| Compound | Symmetry | System | Method | Remark | Result | experiment |
|---|---|---|---|---|---|---|
| 3R-CuAlO2 | - | at the r2SCAN+rVV10 geometry | DFT-r2SCAN | of the electrons alone, at long wavelengths | refractive index 2.30; double refraction 0.364 | - |
| ThO2 | Fm-3m | - | revTPSS | - | V/N 14.6 Å³/atom | volume 14.57 Å³/atom (diffraction) |
| Nb3Au | Pm-3n | - | revTPSS | - | V/N 17.5 Å³/atom | volume 17.66 Å³/atom (diffraction) |
| CaCuP2O7 | P21/c, monoclinic | - | HSEsol | - | formation energy -2.42 eV per atom | - |
| NaOsO3 | Pnma, orthorhombic | - | r2SCAN+rVV10, corrected for spin-orbit coupling | - | computed E_gap 0.36 eV | band gap 0.1 eV (extrapolated to 0 K, by optical conductivity) |
| CuB2O4 | I-42d, tetragonal | - | DFT-r2SCAN | - | V/N 8.8 Å³/atom | volume 8.90 Å³/atom (diffraction) |
| MgFe2O4 | Imma, orthorhombic | - | PBE+U | - | ω_max(Γ) with LO-TO splitting 667 1/cm | - |
| Ca2AlNbO6 | P21/c, monoclinic | - | PBE0 | - | lattice parameter along the a axis 5.353 Å; lattice parameter b 5.417 Å; c-axis length 9.286 Å; unit-cell angle β 125.09 ° | a = 5.378, b = 5.415 Å (X-ray powder diffraction, on the paper's own axes) |